Calculated properties

With r²SCAN, we obtain for Ti8C5 (R-3m) a volume of 12.4 Å³/atom.

With PBE, we obtain for In3NO3 (R-3m) a volume of 14.1 Å³/atom.

With PBE+D3(BJ), we obtain for ZnCl2 (#166) a volume of 21.3 Å³/atom. In the lab, ZnCl2 (P21/c) shows a volume of 25.33 Å³/atom (diffraction).

Calculations on bronze-phase TiO2 ((001) biaxial strain, ε = -3%) with GFN1-xTB (tight binding) yield a volume of 10.2 Å³/atom. In experiments on unstrained TiO2 (P42/mnm), the volume is 10.41 Å³/atom (diffraction).

Calculations on α-Sn2P2O7 ((001) biaxial strain, ε = +3%) with PET-OMat-S (machine-learned potential) yield a volume of 17.4 Å³/atom. In experiments on unstrained Sn2P2O7 (P-1), the volume is 15.19 Å³/atom (293 K, diffraction).

Calculations on SnHfSr2O6 (#83) with RPBE yield a volume of 14.2 Å³/atom.

Calculations on CsHgBr3 (I4/mcm) (at 0.5 GPa) with PBE yield a volume of 35.8 Å³/atom. Experimentally, CsHgBr3 (P32) at ambient pressure has a volume of 37.04 Å³/atom (296 K, diffraction).

Calculations on Al4P2AsSb (#25) with PBEsol yield a volume of 23.0 Å³/atom.

With MACE-MPA-0 (machine-learned potential), we obtain for Ru2NbTi (#225) a volume of 15.3 Å³/atom.

Calculations on alpha-Ti (P63/mmc) with PBE yield a volume of 17.3 Å³/atom. In the lab, Ti (P63/mmc) shows a volume of 17.64 Å³/atom (diffraction).

With PBE+U, we obtain for SrSnZr2O6 (P4/mmm) a volume of 14.5 Å³/atom.

Calculations on Hg4TeSeS2 (Cm) with MS2 yield a volume of 28.9 Å³/atom.

With PBEsol, we obtain for NaLiTa2O6 (R32) a volume of 11.3 Å³/atom.

Calculations on tetragonal WSi2 (I4/mmm) (-0.75% uniaxial strain along [100]) with rSCAN yield a volume of 13.3 Å³/atom. Experimentally, unstrained WSi2 (I4/mmm) has a volume of 13.48 Å³/atom (diffraction).

With PET-OMat-S (machine-learned potential), we obtain for EuLaP2O8 (#119) ((110) biaxial strain, ε = +1%) a volume of 13.8 Å³/atom.

Calculations on Ti5C2N3 (#139) ([001] axis strained uniaxially by +1.5%) with PBE yield a volume of 9.9 Å³/atom.

Calculations on RhIr (#47) with PBE yield a volume of 14.3 Å³/atom.

With PBE, we obtain for Ti4WC5 (R-3m) (-0.8% biaxial strain in the (0001) plane) a volume of 10.1 Å³/atom.

Calculations on GeBi2Se2Te2 (#44) with PET-OMAD-S (machine-learned potential) yield a volume of 30.0 Å³/atom.

With rev-vdW-DF2, we obtain for ZrTaSnSe6 (P3m1) a volume of 24.4 Å³/atom.

With PET-OMAD-S+D3(BJ) (machine-learned potential), we obtain for Ge5SiP6 (#8) ([100] axis strained uniaxially by +2.4%) a volume of 18.6 Å³/atom.

With MACE-MPA-0 (machine-learned potential), we obtain for GaInCu2O4 (#164) ([1-100] axis strained uniaxially by +1.2%) a volume of 13.0 Å³/atom.

Calculations on TiSiC2 (#160) with PBEsol yield a volume of 11.6 Å³/atom.

Calculations on NiZrCo6Ge5 (#187) with PBEsol yield a volume of 12.6 Å³/atom.